Computed values

Compound, Symmetry, System, Functional, Remark, Result, measured
AgCuAl4, P4/mmm, -, DFT-PBEsol, -, average volume per atom 17 A^3/atom, -
Ti2NF2I, Pmmm, -, DFT-PBEsol, -, E_form -2.1 eV/atom, -
SnSi4C5, P3m1, at a pressure of 6 GPa, PET-OMAD-S (machine-learned potential), -, average volume per atom 11 A^3/atom, -
InAlP2, P-6m2, -, DFT-PBEsol, -, crystal density 3.827 g cm⁻³; average nearest-neighbour interatomic distance 2.457 angstrom; unit cell dimension a 4.256 angstrom; c 5.636 angstrom; mean radius of the first coordination shell around the phosphorus site 2.864 angstrom, -
SnSi3C4, P3m1, -, PET-OMat-S (machine-learned potential), -, C44 122.7 GPa, -
ScGaN2, P3m1, -, DFT-PBEsol, without LO-TO splitting, highest Γ-point phonon frequency 617 cm-1, -
VPtSSe3, P3m1, -3% (0001) biaxial strain, PBE+D3(BJ), -, magnetic moment per atom 0.2 μ_B/atom, -
In3GaSe3S, P3m1, -, SevenNet-0+D3(BJ) (machine-learned potential), -, lowest zone-center optical phonon frequency (negative if imaginary) 19.01 cm-1, -
La2Mn3Ir3Ge4, P2/m, "+1.5% biaxial strain parallel to (001), zero out-of-plane strain", DFT-r2SCAN, -, calculated energy gap 0.0 eV, -
NiCo2Ge2, P3m1, -, MACE-MPA-0 (machine-learned potential), -, E_form -0.2 eV/atom, -
AlSbO2Se2, Cmmm, -, DFT-PBEsol, -, average volume per atom 17 A^3/atom, -
ZrN (zirconium(III) nitride), Fm-3m, constrained to the TiN lattice, SCAN, -, N(E) within ~0.2 eV of EF 0.252 states/eV per atom; Fermi velocity averaged over the Fermi surface 12.48 10⁵ m/s, -
PbZnO2, P4mm, -, DFT (LDA), -, electron band mass 0.64 m0, -
In4SbBi3, Amm2, +0.8% [010] uniaxial strain, DFT-PBEsol, -, longest center-to-vertex distance in the Sb coordination polyhedron 3.049 angstrom; ⟨ε⊥⟩ -0.355 %, -
CuAlCr2Se6, R3, -, DFT-HSE06, -, largest on-site spin moment 3.147 μB, -
cubic CsHgCl3, -, -, DFT-r2SCAN, -, calculated energy gap 0.0 eV, -
La6Mn6Si17, I-43m, -, DFT-PBE, -, E_form -0.1 eV/atom, -
Sn2SSe, -, "sheet, -1.2% uniaxial strain along a shortest lattice vector", PET-OMAD-S (machine-learned potential), without LO-TO splitting, highest Γ-point phonon frequency 264 cm-1, -
CdO, Fm-3m, -, DFT-HSE06, -, calculated energy gap 0.9 eV, "band gap 0.84 eV (rocksalt, 300 K, indirect)"
Rb3Ca2Cl7, I4/mmm, +2% biaxial strain in the (110) plane, r2SCAN+rVV10, -, electron band mass 0.46 m0, -
Sc2O3 (scandium sesquioxide), R3m, +1% [1-100] uniaxial strain, PET-OMat-S+D3(BJ) (machine-learned potential), -, strain energy 0.531 meV atom⁻¹; applied uniaxial stress (σ > 0 for tension) 1.363 GPa, -
MgZn6O7, Imm2, -, DFT (LDA), -, electron band mass 0.19 m0, -
NbWS4, P-6m2, -, GFN1-xTB (tight binding), -, average volume per atom 17 A^3/atom, -
PbS2O5, P21/c, +3% (001) biaxial strain, DFT-PBEsol, doubtful, electron band mass 1.49 m0, -
LaScO3 (lanthanum scandium oxide), P3m1, at a pressure of 3 GPa, DFT-PBE, -, average volume per atom 14 A^3/atom, LaScO3 (Pnma) at ambient pressure: volume 13.31 Å³/atom (diffraction)
Cu6MgO4, P63mc, -, MACE-MPA-0 (machine-learned potential), -, E_form -0.5 eV/atom, -
ZrNi4Pd, F-43m, -, DFT-r2SCAN, -, N(E) within ~0.2 eV of EF 0.943 states/eV per atom, -
ZrPtGe, F-43m, -, DFT (LDA), -, electron band mass 1.10 m0, -
NaLuAl4, Pm, -, PET-MAD-S 1.6 (machine-learned potential), doubtful: it relaxed to a cell whose proportions differ from the given one's by over 8%, lowest zone-center optical phonon frequency (negative if imaginary) 43.85 cm-1, -
rock-salt caesium iodide, -, +3% (001) biaxial strain, DFT-r2SCAN, -, lowest zone-center optical phonon frequency (negative if imaginary) 47.95 cm-1, -
ScBiO2Te, I4mm, "-3% biaxial strain parallel to (110), zero out-of-plane strain", r2SCAN0, -, calculated energy gap 2.3 eV, -
PbHgTe2, P3m1, -, DFT (LDA), -, average volume per atom 38 A^3/atom, -